First-principles data

| Compound | Space group | System | Theory | Result | experiment |
|---|---|---|---|---|---|
| AgBr | Cmcm | - | DFT-r2SCAN | CBM effective mass 0.20 mₑ | AgBr (phase not stated): electron mass 0.2897 m_e (polaron mass, at 5 K or lower, cyclotron resonance) |
| GeSi4C4Sn | R3m | - | SevenNet-0 (machine-learned potential) | incompressibility 147 GPa | - |
| V2SrP2O10 | Fdd2 | - | DFT-r2SCAN | maximum spin magnetic moment on a single atom 1.100 μ_B | ordered moment 0.9 μB (powder, for V, 1.8 K, saturation magnetization per V) |
| Ti3Pb | P63/mmc | +3.6% biaxial strain in the (0001) plane | RPBE | DOS within ~0.2 eV of EF 1.466 states/eV per atom; strain-induced change in total energy 24.94 meV/atom; mean biaxial stress (tension positive) 5.064 GPa | - |